{"compound": "α′-CoFe(1 1 0)", "system": "7.9 Å film", "method": "PBEsol", "E_surf [J/m^2]": 2.64}
{"compound": "ordered Sb2Se0.5Te2.5", "space_group": "C2/m", "method": "MS2", "remark": "doubtful: it includes the strain energy of another functional's geometry", "heat of formation [eV/atom]": -0.13}
{"compound": "ordered InSe0.5S0.5", "space_group": "P-3m1", "system": "free-standing 2D crystal, 1 layer", "method": "PBE+D3(BJ)-ATM", "heat of formation [eV/atom]": -0.48}
{"compound": "Sb4Si2Sr3", "space_group": "C2/c", "system": "S dopant on a Sb site (next to 1 Si), 1 in 16", "method": "r2SCAN", "ΔE_sub [eV]": -1.15}
{"compound": "CoGeNiSi(0 1 0)", "space_group": "Pmc21", "system": "11.6 Å film", "method": "LDA", "remark": "doubtful: it includes the strain energy of another functional's geometry", "E_surf [J/m^2]": 2.47}
{"compound": "CSn", "space_group": "P3m1", "system": "Sb dopant on a Sn site (site 1 of 5), 1 in 15", "method": "PBEsol", "unit cell dimension a [Å]": 3.567, "unit-cell parameter c [Å]": 14.54, "mean distance between the dopant and its 4 nearest neighbours [Å]": 2.163, "volumetric strain based on volume per atom [%]": 0.665}
{"compound": "InGaSe2", "space_group": "R3m", "system": "sheet, 1 layer", "method": "PBE+D3", "remark": "doubtful", "valence band maximum below the vacuum level [eV]": 5.84}
{"compound": "wurtzite AlN(11-20)", "system": "9.4 Å film", "method": "PBE", "average nearest-neighbor distance [Å]": 1.852, "film thickness t from the outermost nuclear positions [Å]": 7.804, "min. internuclear distance [Å]": 1.796}
{"compound": "MgO10SnZn8", "space_group": "P-4", "method": "SevenNet-l3i5 (machine-learned potential)", "heat of formation [eV/atom]": -1.48}
{"compound": "GeNiPtSi", "system": "slab cut parallel to the (010) plane, about 12 Å thick, with Ir for the outermost Pt", "method": "WC", "E_vac − EF [eV]": 4.84}
{"compound": "Co2PdPtSi2", "space_group": "P-4m2", "system": "Zn dopant on a Pd site, 1 in 4", "method": "PBE", "D(E) averaged from about 0.4 eV below to about 0.4 eV above EF [states/eV per atom]": 0.427}
{"compound": "HfZr2N3", "space_group": "P-3m1", "method": "r2SCAN", "D(E) averaged from about 0.4 eV below to about 0.4 eV above EF [states/eV per atom]": 0.298}
{"compound": "Ga2Li2OS3", "space_group": "Pc", "method": "HSE06@PBE", "calculated band-gap energy [eV]": 4.09}
{"compound": "CGe2Si2Sn(1 0 0)", "space_group": "Imm2", "system": "3.8 Å film", "method": "PBEsol", "electron affinity (EA) [eV]": 4.16}
{"compound": "ordered In0.5Al0.5N(11-20)", "space_group": "P3m1", "system": "5.0 Å film", "method": "r2SCAN", "electron affinity (EA) [eV]": 4.35}
{"compound": "Hf2ZrTiS8", "space_group": "P2/m", "method": "MACE-MPA-0+D3(BJ) (machine-learned potential)", "cell volume per atom [Å³/atom]": 21.2}
{"compound": "MoSi6W2(0 0 1)", "space_group": "C222", "system": "6.6 Å film", "method": "PBE", "E_vac − EF [eV]": 4.32}
{"compound": "zinc-blende CdS(1 1 0)", "space_group": "F-43m", "system": "10.5 Å film", "method": "SCAN", "electron affinity (EA) [eV]": 4.37, "measured": "CdS (P63mc): electron affinity = 4.5 eV (n-type)"}
{"compound": "rock-salt CaO(0 0 1)", "space_group": "Fm-3m", "system": "14.3 Å film", "method": "PBE+D3(BJ)", "remark": "doubtful", "calculated band-gap energy [eV]": 3.54, "measured": "bulk CaO (Fm-3m): optical gap = 6.9 eV (at an unstated temperature)"}
{"compound": "Ni2Pd", "space_group": "I4/mmm", "method": "MEAM (force field)", "bulk modulus B [GPa]": 187}
{"compound": "CaF2HfO2(11-20)", "space_group": "R3m", "system": "7.4 Å film", "method": "HSE06@PBE", "calculated direct band gap [eV]": 5.707}
{"compound": "Al2Ga2SSe5", "space_group": "Cm", "method": "rev-vdW-DF2", "remark": "doubtful: it includes the strain energy of another functional's geometry", "alloy formation enthalpy from the Cm parent compounds GaAlS3 and GaAlSe3 [meV/atom]": 4.706}
{"compound": "AlGaO3", "space_group": "Cm", "method": "r2SCAN+rVV10", "cell volume per atom [Å³/atom]": 9.9}
{"compound": "CdSnO3", "space_group": "C2/m", "system": "Zn substituting for Cd, 1 in 6", "method": "PBEsol", "calculated widest band gap in the vicinity of the Fermi level [eV]": 0.823, "calculated HOMO-LUMO gap [eV]": 0.823, "measured": "undoped CdSnO3 (perovskite): band gap = 3.0 eV"}
{"compound": "HfO6Sr2Zr(1 0 0)", "space_group": "I4/m", "system": "11.5 Å film", "method": "PBEsol", "valence band maximum below the vacuum level [eV]": 6.05}
{"compound": "K5Sr2Sb3", "space_group": "I4/mmm", "method": "PBE+D4", "heat of formation [eV/atom]": -0.53}
{"compound": "w-BN", "space_group": "P63mc", "system": "(11-20) surface, 5.1 Å film", "method": "PBEsol", "valence band maximum below the vacuum level [eV]": 6.62}
{"compound": "stishovite (SiO2)", "space_group": "P42/mnm", "method": "PBE", "remark": "doubtful: it includes the strain energy of another functional's geometry", "heat of formation [eV/atom]": -2.52, "measured": "formation enthalpy = -874.4 kJ/mol (stishovite, 298 K)"}
{"compound": "Bi4Pt4ScY3", "space_group": "P-43m", "method": "r2SCAN", "bulk modulus B [GPa]": 100}
{"compound": "bct C", "space_group": "I4/mmm", "system": "(101) surface, 8.6 Å film, hydrogen-capped", "method": "HSE06", "valence band maximum below the vacuum level [eV]": 3.70}
{"compound": "BrOTi", "space_group": "Pmmn", "method": "PBE+D3(BJ)", "unit cell dimension a [Å]": 3.352, "lattice parameter b [Å]": 4.017, "unit-cell parameter c [Å]": 7.886, "D_calc [g/cm³]": 4.497, "average nearest-neighbor distance [Å]": 2.197, "average spacing between adjacent layers [Å]": 7.886, "measured": "a = 3.485 Å (short in-plane axis, on the paper's own axes), density = 4.22 g/cm³ (293 K, pycnometry)"}
{"compound": "B19′ NiTi(0 1 0)", "system": "9.9 Å film", "method": "r2SCAN+rVV10", "D(E) averaged from about 0.2 eV below to about 0.2 eV above EF [states/eV per atom]": 0.892}